{"formula": "CaIrO3-type Al2O3", "sg": "Cmcm", "case": "at 4.5 GPa", "observed": "Al2O3 (hR10, R-3c) at ambient pressure: band gap = 8.7 eV (ceramic, >99% purity)", "xc": "HSE", "theoretical energy band gap [eV]": 6.8}
{"formula": "Ca2Sr2Sb2Se", "sg": "I4/mmm", "xc": "GGA-PBEsol", "theoretical energy band gap [eV]": 0.7}
{"formula": "GaFeMnMo", "sg": "F-43m", "xc": "HSE", "theoretical energy band gap [eV]": 0.0}
{"formula": "NiPdBa2Sb2", "sg": "P-6m2", "case": "+2.4% equibiaxial strain in (0001)", "xc": "HISS", "theoretical energy band gap [eV]": 0.0}
{"formula": "ZnSc2GdN", "sg": "P4/mmm", "case": "at 2.5 GPa", "xc": "HSE", "theoretical energy band gap [eV]": 0.0}
{"formula": "Zn6AuMn", "sg": "P4/mmm", "case": "ferromagnetic (110) sheets with alternating magnetization", "xc": "MS0", "theoretical energy band gap [eV]": 0.0}
{"formula": "TiMnCoGa", "sg": "F-43m", "xc": "PBEsol+SOC", "theoretical energy band gap [eV]": 0.0}
{"formula": "Sn3S", "sg": "Pmm2", "xc": "WC", "theoretical energy band gap [eV]": 0.0}
{"formula": "LiN3", "sg": "R-3m", "case": "+2.25% shear strain between [0001] and [1-100]", "xc": "LDA", "theoretical energy band gap [eV]": 3.4}
{"formula": "PdNiPt2Zr4", "sg": "P1", "case": "P1 chemical order, 67% hetero-pairs", "xc": "r²SCAN", "theoretical energy band gap [eV]": 0.0}
{"formula": "KYSiSe2S2", "sg": "P21", "xc": "mBJ", "theoretical energy band gap [eV]": 3.2}
{"formula": "Ga4InP2As3", "sg": "Imm2", "xc": "GGA-PBEsol", "theoretical energy band gap [eV]": 0.4}
{"formula": "iridium monoboride", "sg": "Cmcm", "case": "+3% equibiaxial strain in (010), other strain components zero", "xc": "HSEsol", "theoretical energy band gap [eV]": 0.0}
{"formula": "MoWVSe6", "sg": "P3m1", "case": "cell parameters taken from NbWMoSe6", "xc": "rVV10", "theoretical energy band gap [eV]": 0.0}
{"formula": "Ni3V", "sg": "P63/mmc", "xc": "r²SCAN", "theoretical energy band gap [eV]": 0.0}
{"formula": "zinc-blende beryllium telluride", "case": "+2.4% axial strain in the [110] direction", "observed": "unstrained BeTe (zinc blende, F-43m): band gap = 2.8 eV (300 K, indirect, optical reflection)", "xc": "M08-SO", "theoretical energy band gap [eV]": 4.1}
{"formula": "mercurous fluoride", "sg": "I4/mmm", "case": "at 0.5 GPa", "xc": "LDA", "theoretical energy band gap [eV]": 1.7}
{"formula": "GaHg2NaS4", "sg": "P1", "xc": "HSE12s", "theoretical energy band gap [eV]": 1.7}
{"formula": "Cd2PbRb2Se4", "sg": "C2/m", "xc": "HSE", "theoretical energy band gap [eV]": 2.0}
{"formula": "U3Si2C2", "sg": "I4/mmm", "xc": "LDA", "theoretical energy band gap [eV]": 0.0}
{"formula": "PtSnS4", "sg": "P-4m2", "xc": "GW (G₀W₀@PBEsol)", "theoretical energy band gap [eV]": 2.1}
{"formula": "C6H8N2O2", "sg": "P21/c", "case": "at 2 GPa", "xc": "HSE12s", "theoretical energy band gap [eV]": 3.1}
{"formula": "Ni3CoRu4", "sg": "Imm2", "case": "at 5 GPa", "xc": "GGA-PBEsol", "theoretical energy band gap [eV]": 0.0}
{"formula": "MnCa2I6", "sg": "R-3", "xc": "HSE", "theoretical energy band gap [eV]": 4.3}
{"formula": "Au5Cr", "sg": "C2/m", "case": "+2% axial strain in the [001] direction", "xc": "PBEsol+DMFT", "theoretical energy band gap [eV]": 0.0}
{"formula": "SnCu2Te3", "sg": "Cc", "case": "-3% axial strain in the [001] direction", "xc": "HSE", "remark": "doubtful", "theoretical energy band gap [eV]": 0.2}
{"formula": "SnGe2O6", "sg": "P-31m", "xc": "RS-DDH", "theoretical energy band gap [eV]": 3.9}
{"formula": "TaBiBa2O6", "sg": "C2/m", "case": "[001] axis strained by +1.5%, remaining dimensions unchanged", "observed": "TaBiBa2O6 (R-3): band gap = 3.2 eV (film, 40 nm, optical absorption)", "xc": "HSE", "theoretical energy band gap [eV]": 3.5}
{"formula": "Cr", "sg": "Im-3m", "observed": "band gap = 0 eV (a metal, no gap)", "xc": "vdW-DF", "theoretical energy band gap [eV]": 0.0}
{"formula": "vanadium monoxide", "sg": "P-62m", "case": "cell parameters taken from TiO", "xc": "GGA-PBEsol", "theoretical energy band gap [eV]": 0.0}
{"formula": "Al3TiHf4", "sg": "Fmmm", "case": "+4.5% equibiaxial strain in (001), other strain components zero", "xc": "r²SCAN", "theoretical energy band gap [eV]": 0.0}
{"formula": "ZnPb5Se6", "sg": "C2/m", "case": "+3% axial strain in the [001] direction", "xc": "SCAN+rVV10", "theoretical energy band gap [eV]": 0.7}